When a selenium dopant on a bromine site in AcHBrI in R3m (1 in 7) is calculated with rev-vdW-DF2, the unit-cell parameter a is 4.332 Å, the length of lattice vector c is 21.93 Å, the doped-site bond distance d_avg, averaged over the 6 nearest neighbours is 3.157 Å and the relative change in volume per atom is -0.788 %.
We ran r²SCAN on a silicon dopant on an oxygen site in VO₂(R) (1 in 16) and found that its unit-cell parameter a is 4.636 Å, its length of lattice vector c is 2.860 Å, its doped-site bond distance d_avg, averaged over the 3 nearest neighbours is 1.766 Å and its relative change in volume per atom is 5.390 %.
As measured, LiAlTe2 (I-42d) has a = 6.351, c = 11.691 Å. When LiAlTe₂ in I-42d is calculated with r²SCAN, the unit-cell parameter a is 6.389 Å and the length of lattice vector c is 11.83 Å.
We ran r²SCAN on a germanium dopant on a carbon site (next to 6 Ti) in Ta₂Ti₃C₅ in R-3m (1 in 20) and found that its unit-cell parameter a is 3.136 Å, its length of lattice vector c is 38.25 Å, its doped-site bond distance d_avg, averaged over the 6 nearest neighbours is 2.361 Å and its relative change in volume per atom is 2.823 %.
We ran PBEsol on RbGeBr2I in P21/m and found that its unit-cell parameter a is 6.246 Å, its unit-cell parameter b is 7.501 Å and its length of lattice vector c is 7.970 Å.
When an aluminum dopant on a boron site in Ga₅BAs₆ in P1 (1 in 4) is calculated with r²SCAN, the unit-cell parameter a is 3.927 Å, the unit-cell parameter b is 6.817 Å, the length of lattice vector c is 10.39 Å, the doped-site bond distance d_avg, averaged over the 4 nearest neighbours is 2.497 Å and the relative change in volume per atom is 1.702 %.
When La₂Pd₅Zn₂ in P4/mmm is calculated with r²SCAN, the unit-cell parameter a is 4.252 Å and the length of lattice vector c is 9.394 Å.
We ran r²SCAN on ZrTi₄Mn in C2/m and found that its unit-cell parameter a is 9.631 Å, its unit-cell parameter b is 4.483 Å, its length of lattice vector c is 5.538 Å, its volumetric mass density is 5.555 g/cm³, its mean nearest-neighbor separation is 2.561 Å and its conventional-cell β is 122.4 deg.
When a hafnium dopant on a vanadium site in VRh in P4/mmm (1 in 16) is calculated with PBEsol, the unit-cell parameter a is 2.720 Å, the length of lattice vector c is 3.627 Å, the doped-site bond distance d_avg, averaged over the 12 nearest neighbours is 2.763 Å and the relative change in volume per atom is 1.753 %.
We ran HSE06 on FrK₂H₃ in P-3m1 and found that its unit-cell parameter a is 4.201 Å, its length of lattice vector c is 10.40 Å, its volumetric mass density is 3.179 g/cm³, its mean nearest-neighbor separation is 2.941 Å and its shortest interatomic distance is 2.895 Å.
When Ca₃IrAl₃Si₂ in P-62m is calculated with r²SCAN, the unit-cell parameter a is 6.885 Å, the length of lattice vector c is 4.338 Å, the volumetric mass density is 4.192 g/cm³, the mean nearest-neighbor separation is 2.770 Å and the shortest interatomic distance is 2.690 Å.
We ran PBEsol on an iridium dopant on a titanium site in ilmenite NiTiO₃ (1 in 8) (remark: not the ground state) and found that its unit-cell parameter a is 4.980 Å, its length of lattice vector c is 13.66 Å, its doped-site bond distance d_avg, averaged over the 6 nearest neighbours is 2.023 Å and its relative change in volume per atom is -0.077 %.
We ran PBEsol on Ti₃Mn₂ in P4/mmm and found that its unit-cell parameter a is 2.960 Å and its length of lattice vector c is 15.42 Å.
When a bismuth dopant on a strontium site in Sr₂AsI in R-3m (1 in 14) is calculated with r²SCAN, the unit-cell parameter a is 4.598 Å, the length of lattice vector c is 23.66 Å, the doped-site bond distance d_avg, averaged over the 3 nearest neighbours is 2.866 Å and the relative change in volume per atom is -0.218 %.
When a molybdenum dopant on a copper site in CuSiO₃ in Pmma (1 in 6) is calculated with r2SCAN+rVV10 (remark: not the ground state), the unit-cell parameter a is 8.771 Å, the unit-cell parameter b is 2.836 Å, the length of lattice vector c is 4.659 Å, the doped-site bond distance d_avg, averaged over the 4 nearest neighbours is 2.001 Å and the relative change in volume per atom is 3.453 %.
When Pt12AgZn3 in P4/mmm is calculated with r²SCAN, the unit-cell parameter a is 3.917 Å and the length of lattice vector c is 15.62 Å.
Experiment gives TiRu2Ge (Fm-3m) a = 6.034 Å (polycrystal, 300 K, powder X-ray diffraction). When TiRu₂Ge in Fm-3m is calculated with r²SCAN, the unit-cell parameter a is 6.045 Å, the volumetric mass density is 9.699 g/cm³, the mean nearest-neighbor separation is 2.618 Å and the mean Ge–neighbor distance (8 nearest neighbors) is 2.618 Å.
We ran r²SCAN on a chromium dopant on a molybdenum site (next to 4 Mo and 4 Nb) in Nb₂WMo₄ in R3m (1 in 16) and found that its unit-cell parameter a is 4.500 Å, its length of lattice vector c is 19.31 Å, its doped-site bond distance d_avg, averaged over the 8 nearest neighbours is 2.724 Å and its relative change in volume per atom is -0.784 %.
When Ti₃Hf₂C₂N₃ in C2 is calculated with r²SCAN, the unit-cell parameter a is 5.383 Å, the unit-cell parameter b is 15.64 Å and the length of lattice vector c is 3.134 Å.
When Bi substituting for Ti in TiSe2O6 in R3 (1 in 4) is calculated with r2SCAN+D3(BJ), the unit-cell parameter a is 4.904 Å, the doped-site bond distance d_avg, averaged over the 6 nearest neighbours is 2.277 Å and the relative change in volume per atom is 3.470 %.
When CsPS₃ in Immm is calculated with r²SCAN, the unit-cell parameter a is 7.252 Å, the unit-cell parameter b is 9.066 Å and the length of lattice vector c is 9.594 Å.
We ran r²SCAN on La substituting for Sr in Sr-åkermanite (Sr2MgSi2O7) in P-421m (1 in 8) and found that its unit-cell parameter a is 8.050 Å, its length of lattice vector c is 5.145 Å, its doped-site bond distance d_avg, averaged over the 8 nearest neighbours is 2.600 Å and its relative change in volume per atom is 0.558 %.
When a phosphorus dopant on a boron site in Ni₃Zn₂B in C2/m (1 in 6) is calculated with r²SCAN, the unit-cell parameter a is 16.84 Å, the unit-cell parameter b is 2.642 Å, the length of lattice vector c is 6.149 Å, the doped-site bond distance d_avg, averaged over the 7 nearest neighbours is 2.162 Å and the relative change in volume per atom is 2.128 %.
We ran HSE06 on Nb₂GeO₆ in Cc and found that its unit-cell parameter a is 16.84 Å, its unit-cell parameter b is 4.864 Å and its length of lattice vector c is 5.575 Å.
When Zr2AgIn in P4/mmm is calculated with r²SCAN, the unit-cell parameter a is 3.138 Å and the length of lattice vector c is 8.458 Å.
When PbFe₂HfO₆ in Amm2 is calculated with HSE06 (remark: not the ground state), the unit-cell parameter a is 6.855 Å, the unit-cell parameter b is 5.884 Å and the length of lattice vector c is 8.904 Å.
We ran r²SCAN on a hydrogen dopant on an oxygen site (site 2 of 4) in Na₄GeO₄ in P-1 (1 in 16) and found that its unit-cell parameter a is 5.712 Å, its unit-cell parameter b is 5.718 Å, its length of lattice vector c is 8.634 Å, its mean dopant–nearest-neighbour distance is 1.651 Å and its relative change in volume per atom is 2.166 %.
We ran r²SCAN on a scandium dopant on a lanthanum site (3-fold site) in LaB₂C in R-3m (1 in 6) and found that its unit-cell parameter a is 6.666 Å, its length of lattice vector c is 11.68 Å, its doped-site bond distance d_avg, averaged over the 3 nearest neighbours is 2.343 Å and its relative change in volume per atom is -3.704 %.
We ran r²SCAN on Ti₃TaCoAl₅ in P4mm and found that its unit-cell parameter a is 2.810 Å and its length of lattice vector c is 19.22 Å.
Measurements on WO3 (P4/nmm) find a = 5.25, c = 3.915 Å (tetragonal, above 700 °C). We ran r²SCAN on WO3 in P4/nmm and found that its unit-cell parameter a is 5.301 Å and its length of lattice vector c is 3.968 Å.
When a chlorine dopant on a sulfur site in Sr₂Cu₂ZnO₂S₂ in I4/mmm (25% Cl) is calculated with r²SCAN, the unit-cell parameter a is 3.992 Å, the length of lattice vector c is 18.63 Å, the doped-site bond distance d_avg, averaged over the 4 nearest neighbours is 2.904 Å and the relative change in volume per atom is 4.933 %.
When MgNi₄P₂ in R-3m is calculated with r²SCAN, the unit-cell parameter a is 3.766 Å, the length of lattice vector c is 21.41 Å, the volumetric mass density is 6.083 g/cm³, the mean nearest-neighbor separation is 2.290 Å and the shortest interatomic distance is 2.183 Å.